Calculated properties

TiSnPtS6 [R3], under biaxial strain of -1.2% in the (0001) plane by LDA => volume 19 Å³/atom
ordered In0.5Al0.5P0.75As0.25 [R3m], under biaxial strain of -1.5% in the (0001) plane by optB86b-vdW => ΔE vs. the undeformed cell 5.043 meV/atom, half-trace of the in-plane stress tensor (compression negative) -2.289 GPa
CrIr3 [Pm-3m] by PBEsol => volume 13 Å³/atom
AuRhO2 [P63/mmc] by HSE06 => formation energy per atom -0.6 eV per atom
LaAgCuZn3 [P-6m2] by PBEsol => basal-plane ρλ 13.16 10⁻¹⁶ Ω m², c-axis resistivity–mean free path product 11.99 10⁻¹⁶ Ω m², Poisson's ratio from the Hill-averaged bulk and shear moduli 0.305, aggregate compressional wave velocity VP 4.313 km/s, vt (polycrystal) 2.285 km/s, Debye temperature from elastic constants 292.5 K
NbSn3S8 [P-3m1] by BEEF-vdW => formation energy per atom -0.5 eV per atom
Sb2Se2Te [R3m] by PBEsol+D3(BJ) => volume 26 Å³/atom [observed: volume = 28.79 Å³/atom (diffraction)]
Cd3Be4S6Se [R3m] by HSE06 => calculated band gap 2.9 eV